DFT results

DFT (PBEsol) gives Hf8W2Mo3Re10Zn (C2/m) a mean energy for a set of vacant lattice sites of 3.14 eV.

r2SCAN meta-GGA predicts that the (112) face of ZrAs (Cmcm) has a specific surface energy of 0.85 J m⁻².

DFT (PBEsol) gives the (001) face of MgB2C2 (P222_1) a specific surface energy of 1.47 J m⁻².

r2SCAN meta-GGA predicts that NaZrPd6 (I4/mmm) has a net spin moment of 0.00 μ_B/atom.

r2SCAN meta-GGA predicts that the (0001) face of YSi3 (P-6m2) has a WF of 4.56 eV.

r2SCAN meta-GGA gives SrZr4Tc3Bi (P4/nmm) a shear elastic modulus of 44 GPa and a Young modulus of 112 GPa.

r2SCAN meta-GGA gives Co8Ge (I4/mmm) a net spin moment of 1.58 μ_B/atom.

r2SCAN meta-GGA predicts that the (105) face of V7Mn6Fe2 (I4/mmm) has a WF of 3.80 eV.

r2SCAN meta-GGA predicts that Re3C2 (P-6m2) has a ΔHf of 0.01 eV per atom.

r2SCAN meta-GGA predicts that KTa10Nb4S4 (P4/mmm) has a volume per atom of 19.5 A^3/atom.

HSE06 hybrid DFT predicts that Bi3VO7 (P-1) has a theoretical Eg of 3.84 eV.

r2SCAN meta-GGA predicts that Na2La14Ge7Te8 (R-3m) has a K0 of 51 GPa.

r2SCAN+rVV10 predicts that Mg3SiTe (P6_3mc) has a ΔHf of -0.49 eV per atom.

r2SCAN+rVV10, against HSE06's band edges gives H_i in 1T-Sc2CCl2 a formation energy of interstitial H⁺ with the Fermi level at the valence band maximum of -0.50 eV.

r2SCANh gives W8Sb16O47S (P1) a ΔHf of -1.76 eV per atom.

r2SCAN+rVV10 predicts that AgCd2GaSe2S2 (Cm) has a net spin moment of 0.00 μ_B/atom.

r2SCAN meta-GGA predicts that Ca9B6N11 (P4mm) (no spin) has a D_calc of 2.56 g/cc, a cohesive energy Ec of 5.41 eV per atom and a total density of states (TDOS) at EF of 0.327 per eV per atom.

r2SCAN meta-GGA predicts that the (001) face of Ba2Nb7O10 (I4/mmm) has a specific surface energy of 0.62 J m⁻².

HSE06 hybrid DFT gives Co4B6O13 (I-43m) a max. atomic moment of 2.53 μ_B, a saturation magnetization of 0.00 T and an energy of the lowest non-ferromagnetic order relative to the ferromagnetic state of -13 meV per magnetic atom.

a fit to the RPA's screening (on r2SCAN's bands) predicts that ScSBr (Pmmn) has a range-separation parameter μ of 1.23 Å⁻¹.

r2SCAN+rVV10 gives P15S2 (Pc) an E_exf of 20.2 meV/Å².

Experimentally, Be2SiO4 (phenakite, R-3) has a density of 3 g/cm³ (natural, approximate). r2SCAN meta-GGA gives Be2SiO4 (I-42d) a D_calc of 3.21 g/cc, an energy relative to the most stable decomposition products of 75 meV/atom and a cohesive energy Ec of 6.29 eV per atom.

r2SCAN+rVV10 gives BaCHF2 (P-3) a shear elastic modulus of 23 GPa and a Young modulus of 61 GPa.

DD-r2SCANH with spin-orbit coupling predicts that RhSbSe (P2_13) has a theoretical Eg of 1.03 eV.

DFT (PBEsol) gives CsPaO3 (Pm-3m) a D_calc of 8.02 g/cc and an energy relative to the most stable decomposition products of -122 meV/atom.

r2SCAN+U gives Cu2Al2O5 (Pna2_1) a max. atomic moment of 0.68 μ_B, a saturation magnetization of 0.00 T and an energy of the lowest non-ferromagnetic order relative to the ferromagnetic state of -2 meV per magnetic atom.

optB88-vdW gives Mg2CuSi (P6_3/mmc) a volume per atom of 18.2 A^3/atom.

r2SCAN+rVV10 predicts that the (100) face of BaSrPdTiO6 (F-43m) (remark: may be polar) has a specific surface energy of 1.46 J m⁻².

r2SCAN meta-GGA gives Ni8IrAl8Si2 (R3m) a volume per atom of 12.3 A^3/atom.

HSE06 hybrid DFT predicts that MgCO3 (Pnma) has a theoretical Eg of 6.73 eV.

a hybrid's calculation of manganese's light (HSE06 ΔSCF on r2SCAN+U's structure, scaled to measurement) predicts that Li2CaSiO4 (I-42m) has a photon energy of Mn(II) emission of 2.29 eV.

r2SCAN meta-GGA gives Rb3Nd3SeS5 (P63) a volume per atom of 30.3 A^3/atom.